Within PBE+D3(BJ), Cl(S) in Ga4Te2SeS (P3m1) (substituted fraction x = 1/4) is found to have a substitution energy E_sub of 0.63 eV. The (11-20) surface plane of intermetallic CdPb (P-6m2) (film thickness 10.2 Å) was studied in PW91, where its surface energy γ equals 0.37 J m-2. Within GGA-PBEsol, the (11-20) surface plane of platinum nickel silicide PtNi2Si6 (P-3m1) (film thickness 7.9 Å) (remark: doubtful: it includes the strain energy of another functional's geometry) is found to have a surface energy γ of 1.33 J m-2. Within r2SCAN meta-GGA, the (11-20) surface of NbSiC2 (R3m) (9.6 Å film) is found to have an average nearest-neighbour interatomic distance of 1.907 Å, a slab thickness between the outermost nuclei of 8.152 Å and a minimum atomic pair distance r_min of 1.802 Å. Within GGA-PBEsol, the hafnium niobium nitride HfNbN2 (Pmmn) is found to have a DOS within ~0.2 eV of EF of 0.298 states/eV per atom. Within DFT-LDA, the (11-20) surface of ScZnInO4 (R3m) (3.4 Å film) (remark: doubtful: it includes the strain energy of another functional's geometry) is found to have a surface energy γ of 1.07 J m-2. Within GGA-PBEsol, a neutral Ti-on-Cr antisite in TiCrC2 (R-3m) (28-atom cell) is found to have a DOS within ~0.4 eV of EF of 0.506 states/eV per atom. Within GGA-PBE, neutral Cu(i) in zinc hafnium tin oxide Zn2HfSnO6 (R3) (pure-element reservoirs, 40-atom supercell) is found to have an energy of formation of 3.85 eV. Within DFT-LDA, neutral V(Si) in ordered Ge0.5Si0.5O2 (I-4) (30-site supercell) is found to have a calculated largest gap near EF of 2.899 eV and a calculated HOMO-LUMO gap of 2.899 eV. Zn2Ga2InAlO8 (C2/m) was studied in GGA-PBE, where its cell volume per atom equals 11.3 Å³/atom. An atomically thin sheet of Ge3SSeTe (P3m1) (1-layer) was studied in DFT-LDA (remark: doubtful), where its electron affinity (EA) equals 5.66 eV. Within DFT-LDA, neutral V(Sn) in zinc blende tin monocarbide (F-43m) (32-site supercell) is found to have a calculated largest gap near EF of 0.557 eV and a calculated HOMO-LUMO gap of 0.000 eV. Cu(Hg) in wurtzite mercury(II) sulfide (substituted fraction x = 1/18) was studied in GGA-PBE (remark: doubtful), where its M_tot per cell equals 0.241 Bohr magnetons and its highest spin moment of any atom equals 0.064 Bohr magnetons. Within WC, the (001) surface plane of tungsten digermanide (I4/mmm) (film thickness 16.4 Å) is found to have a DOS within ~0.2 eV of EF of 0.615 states/eV per atom. Within PBE0@PBE, the (010) surface plane of Al2GeSiO7 (Cm) (film thickness 7.8 Å) is found to have a calculated VBM–CBM gap of 5.55 eV. The (010) surface of VTiO4 (Cmmm) (9.8 Å film) was studied in GGA-PBEsol, where its surface energy γ equals 0.53 J m-2. Within PBE+D3(BJ), the (11-20) surface plane of ordered Ga0.5In0.5N (R-3m) (film thickness 4.8 Å) is found to have a calculated VBM–CBM gap of 0.00 eV. In the lab, Ga0.5In0.5N (alloy, wurtzite, P63mc) shows a band gap of 1.75 eV (film, 295 K, optical absorption). Within GGA-PBEsol, Ga substituting for Al in Ni12Al2BiSb (Fmm2) (1 in 4) is found to have an a of 8.297 Å, a lattice parameter b of 10.42 Å, a c of 8.828 Å, an average bond length at the dopant site (12 nearest neighbors) of 2.551 Å and a change in average atomic volume of 0.046 %. Within HSE06+D3(BJ), the (11-20) surface plane of ordered AlP0.5As0.5 (R3m) (film thickness 7.9 Å) is found to have a VBM depth below vacuum of 6.01 eV. the beryllium zinc cadmium telluride Be2ZnCd3Te6 (P1) was studied in GGA-PBEsol, where its electron band mass equals 0.11 m_e. Within DFT-LDA, an atomically thin sheet of platinum cadmium antimonide PtCdSb3 (I4mm) (1-layer) is found to have a DOS within ~0.2 eV of EF of 0.469 states/eV per atom. Si substituting for N (site 2 of 6) in In2AlN3 (Cm) (8.33% Si) was studied in GGA-PBEsol (remark: doubtful), where its M_tot per cell equals 0.072 Bohr magnetons and its highest spin moment of any atom equals 0.011 Bohr magnetons. The (110) surface of CrRuCuIn (P4mm) (9.1 Å film) was studied in PET-OMat-S (machine-learned potential) (remark: not the ground state; doubtful: the cells may differ in a second way, such as a distortion that only some of them made, so their differences needn't come from the stated change), where its surface energy γ equals 1.03 J m-2. Within DFT-LDA, O(P) in boron monophosphide (R3m) (substituted fraction x = 1/25) (remark: doubtful) is found to have a M_tot per cell of 0.478 Bohr magnetons and a highest spin moment of any atom of 0.016 Bohr magnetons.